Calculations on La$_{2}$AgGa in P4/mmm with r²SCAN yield a d$_{NN}$(La–Ga) of 3.24 Å and a d$_{NN}$(La–Ag) of 3.32 Å.

Calculations on CsICl$_{2}$ (cesium dichloroiodide) in R-3m with r2SCAN+rVV10 yield an E(VB) − E(VB−1) of 0.00 eV.

With r²SCAN, we obtain for SrMnGe$_{3}$ in P6$_{3}$/mmc a net magnetization of 0.53 μ_B/atom.

Calculations on CdMn$_{2}$Br$_{6}$ in C2/m with HSE yield a calculated lowest direct bandgap of 4.03 eV.

With r2SCAN+rVV10, we obtain for Cs$_{2}$NaHoI$_{6}$ in I4/m an in-plane (ab) hole effective mass of 2.7 m0 and an effective mass of holes in the c direction of 0.99 m0.

Calculations on BaLa$_{2}$Se$_{4}$ in Cmcm with r2SCAN+rVV10 yield a bulk elastic modulus of 51 GPa.

With r2SCAN+rVV10, we obtain for K$_{2}$PaCl$_{4}$F$_{2}$ in C2/m a convex hull distance ΔE$_{hull}$ of 31 meV/atom, a cohesive energy E$_{c}$ of 4.55 eV/atom, a crystal density of 3.62 g/cm³ and a formation energy per atom including spin-orbit coupling of -2.804 eV/atom.

With r2SCAN+U, we obtain for Sr$_{2}$MnSbO$_{6}$ in I4/m a convex hull distance ΔE$_{hull}$ of 0.0 meV/atom, a crystal density of 5.95 g/cm³ and a formation energy per atom including spin-orbit coupling of -2.530 eV/atom.

With r2SCAN+rVV10, we obtain for C$_{13}$H$_{10}$N$_{2}$O in P2$_{1}$ an avg. Bader charge (C) of 0.18 e, an avg. Bader charge (H) of 0.15 e, an avg. Bader charge (O) of -1.23 e and an avg. Bader charge (N) of -1.32 e.

With r²SCAN, we obtain for Hf3IrZn2 in P-3m1 an imaginary part of the dielectric constant due to interband transitions at 3 eV of 12 and an imaginary part of the dielectric constant due to interband transitions at 5 eV of 12.

Calculations on SrNiIn$_{2}$ in Cmcm with r²SCAN yield a bulk elastic modulus of 56 GPa.

Calculations on LaAl(BO$_{3}$)$_{2}$ in R-3 with r²SCAN yield a ratio of bulk modulus to shear modulus of 2.65, a P-wave velocity V$_{P}$ of 7.42 km s⁻¹, a transverse speed of sound of 3.72 km s⁻¹, a Debye-averaged speed of sound of 4.17 km s⁻¹, a Θ$_{D}$ of 566 K and a minimum lattice thermal conductivity of 1.7 W m-1 K-1.

With r²SCAN, we obtain for SrCaRh$_{2}$Si$_{2}$ in P4mm an imaginary part of the dielectric constant due to interband transitions at 0.5 eV of 23, an imaginary part of the dielectric constant due to interband transitions at 0.75 eV of 23, an imaginary part of the dielectric constant due to interband transitions at 1 eV of 21, an imaginary part of the dielectric constant due to interband transitions at 1.25 eV of 16, an imaginary part of the dielectric constant due to interband transitions at 1.5 eV of 15 and an imaginary part of the dielectric constant due to interband transitions at 2 eV of 12.

Calculations on RbTl$_{2}$Sn$_{2}$I$_{7}$ in Imm2 with r2SCAN+rVV10 yield an occupied Sn 5s band center relative to the valence band maximum of -5.97 eV, a 5p orbital population per Sn atom (occupied states) of 1.8, a 5p orbital population per I atom (occupied states) of 5.3 and an occupied I 5p band center relative to the valence band maximum of -2.26 eV.

With r²SCAN, we obtain for Li$_{3}$Ca$_{2}$TaSe$_{6}$ in C2/m a calculated lowest direct energy gap with spin–orbit effects of 1.20 eV.

Calculations on Mn$_{2}$FeNi in I-4m2 with r²SCAN yield an imaginary part of the dielectric constant due to interband transitions at 0.5 eV of 13, an imaginary part of the dielectric constant due to interband transitions at 0.75 eV of 24, an imaginary part of the dielectric constant due to interband transitions at 1 eV of 33, an imaginary part of the dielectric constant due to interband transitions at 1.25 eV of 33, an imaginary part of the dielectric constant due to interband transitions at 1.5 eV of 31 and an imaginary part of the dielectric constant due to interband transitions at 2 eV of 23.

With HSE, we obtain for TbHICl in R3m (remark: 4f levels left out) a calculated VBM–CBM gap of 4.28 eV.

Calculations on CaReN2 in P4/mmm with r²SCAN yield a volume-normalized absorption cross section of a small nanosphere in water (400–700 nm) of 20 μm²/μm³ and a volume-normalized absorption cross section of a small nanosphere in water (700–1350 nm) of 8.1 μm²/μm³.

With HSE, we obtain for TlSr$_{3}$NiO$_{6}$ in C2/c a calculated VBM–CBM gap of 2.36 eV.

With HSE, we obtain for Rb4BiH in Cmcm a calculated lowest direct bandgap of 1.20 eV, a calculated E$_{g}$ (with SOC) of 0.83 eV and a calculated lowest direct energy gap with spin–orbit effects of 0.83 eV.

Calculations on CrO3 in P21/c with r2SCAN+rVV10 yield an E$_{f}$ of -1.62 eV/atom. In experiments on CrO3 (Ama2), the formation enthalpy is -587 kJ/mol (298 K, Kubaschewski thermochemical tables).

Calculations on RuIr$_{5}$Ga$_{6}$ in Immm with r²SCAN yield an avg. Bader charge (Ru) of -0.49 e, an avg. Bader charge (Ir) of -0.92 e and an avg. Bader charge (Ga) of 0.85 e.

With r²SCAN, we obtain for LaY5Ag6 in Cmmm a N_5d(E$_{F}$) of La in states/(eV·La atom) of 0.97, a N_4f(E$_{F}$) of La in states/(eV·La atom) of 0.11, a N_4d(E$_{F}$) of Y in states/(eV·Y atom) of 0.82 and a N_4d(E$_{F}$) of Ag in states/(eV·Ag atom) of 0.058.

With HSE, we obtain for CHKN2 in P212121 a calculated lowest direct bandgap of 5.34 eV and a calculated E$_{g}$ (with SOC) of 5.34 eV.